Calculated properties

| Formula | Symmetry | Method | Result | measured |
|---|---|---|---|---|
| siderite (FeCO3) | R-3c | optB88-vdW | lattice constant a 4.702 Å; lattice constant c 15.204 Å | a = 4.68, c = 15.36 Å |
| cubic GdIn3 | Pm-3m | vdW-DF2 | spin moment of Gd 6.98 μB | - |
| K2WO4 | C2/m | r2SCAN0 | theoretical least direct gap 7.53 eV | - |
| orthorhombic YNiSi3 | Cmmm | r2SCAN+rVV10 | longitudinal speed of sound 7.35 km/s; transverse speed of sound 4.47 km/s; Debye temperature 580 K | Debye temperature 466 K (orthorhombic Cmmm, single crystal, calorimetric, thermal relaxation calorimetry) |
| alpha-AgGaO2 | R-3m | rev-vdW-DF2 | theoretical least direct gap 1.75 eV | AgGaO2 (Pna21): band gap 2.19 eV (powder) |
| monoclinic Eu2O2(SO4) | C2/c | r2SCANh | spin moment of Eu 5.92 μB; spin moment of O 0.08 μB | - |
| body-centered cubic V | - | LAK | bulk modulus 134 GPa | bulk modulus 157 GPa (298 K, ultrasonic pulse superposition) |
| monoclinic MoOCl2 | C2/m | r2SCAN+rVV10 | cohesive energy 4.44 eV per atom | - |
| hexagonal BaV6O11 | P63/mmc | BLYP | spin moment of V 1.34 μB | - |
| La3CuGeSe7 | P63 | HSEsol | theoretical band gap 2.14 eV | band gap 2.0 eV (hexagonal, approximate value) |
| CsCl-type TlBr | - | RPBE | isotropic shear modulus 3.72 GPa; isotropic Young's modulus 10.2 GPa; isotropic Poisson's ratio 0.369; elastic constant C11 28.3 GPa; elastic constant C12 5.2 GPa; elastic constant C13 5.2 GPa | shear modulus 8.79 GPa (CsCl type, single crystal, 300 K, Hill average of single-crystal constants, ultrasonic pulse), Young's modulus 24 GPa, Poisson's ratio 0.33, C11 37.8 GPa (cubic, single crystal, 293 K), C12 14.8 GPa (single crystal, 293 K, ultrasonic) |
| corundum-type V2O3 | - | PBE0 | volume 10.1 Å³/atom | volume 9.88 Å³/atom (diffraction) |